r2SCAN run on monoclinic Cs2LaLuS4 (space group C2/m, #12) finished: direction-averaged hole mass m_h (harmonic mean) = 0.814 m_0
PBEsol run on orthorhombic PtNi3Si8 (space group Cmmm, #65) finished: mass density = 5.971 g/cc, average nearest-neighbour interatomic distance = 2.349 Å, lattice parameter a = 7.719 Å, cell length b = 11.12 Å, lattice constant c = 3.860 Å, average Pt-site bond length (8 nearest neighbors) = 2.458 Å
MACE-MPA-0 (machine-learned potential) run on WC-type ZrTe, -0.75% (0001) biaxial strain finished: lowest q = 0 optical phonon frequency ν_opt (minus sign if imaginary) = 176.8 cm-1
PBE run on tetragonal Y2InSn5 (space group I4/mmm, #139) finished: enthalpy of formation = -0.44 eV per atom
PBEsol run on MgPbZrHfO6 (space group I-4) (remark: doubtful) finished: CBM effective mass = 0.46 m_0
HSE06 run on tetragonal SnWO5 (space group I4mm, #107) finished: theoretical VBM–CBM gap = 3.57 eV
PBEsol run on hcp K (space group P63/mmc) finished: polycrystalline longitudinal elastic wave velocity v_l = 2.450 km/s, polycrystalline transverse sound velocity = 1.210 km/s, θ_D^el = 97.68 K [expt.: K (Im-3m): longitudinal speed of sound = 2600 m/s, transverse speed of sound = 1230 m/s (at 12 MHz), Debye temperature = 91 K (calorimetric, limit T to 0 K)]
PBE0 run on rhombohedral HgZnTe2 (space group R3m, #160) finished: theoretical direct band gap = 1.539 eV
PBEsol run on BiSbTe3, two-dimensional crystal, -1.5% equibiaxial in-plane strain finished: lowest q = 0 optical phonon frequency ν_opt (minus sign if imaginary) = 43.00 cm-1
r2SCAN run on tetragonal ThSbTe (space group P4/nmm, #129) finished: average DOS within approximately ±0.2 eV of the Fermi level = 0.441 states/eV per atom, isotropic shear modulus μ (Hill approximation) = 35.84 GPa, isotropic Young's modulus in the Voigt–Reuss–Hill (VRH) scheme = 92.38 GPa, elastic modulus C11 = 107.8 GPa, elastic modulus C12 = 63.33 GPa, elastic modulus C13 = 48.02 GPa
PBE run on orthorhombic Zr2VW3 (space group Cmmm, #65) finished: theoretical VBM–CBM gap = 0.00 eV
WC run on L12 PdCu3 (space group Pm-3m, #221) finished: mean atomic volume = 12.3 Å³ per atom [expt.: volume = 12.56 Å³/atom (diffraction)]
PET-MAD-S 1.6+D3(BJ) (machine-learned potential) run on HgZn3Se2Te2 (space group Pmm2), +1.5% uniaxial strain along [100] finished: energy difference ΔE with respect to the unstrained lattice = 1.130 meV atom⁻¹, stress along the uniaxial loading direction (positive for tension) = 0.891 GPa
r2SCAN run on t-Te, -2% (0001) biaxial strain finished: lowest q = 0 optical phonon frequency ν_opt (minus sign if imaginary) = 83.95 cm-1
PET-OMat-S (machine-learned potential) run on cubic NbN (space group Fm-3m, #225), under an applied pressure of 2.5 GPa finished: mean atomic volume = 11.0 Å³ per atom [expt.: NbN (Fm-3m) at ambient pressure: volume = 10.57 Å³/atom (diffraction)]
PBE+U run on LiAg2VO4 (space group Pmn21) finished: enthalpy of formation = -1.65 eV per atom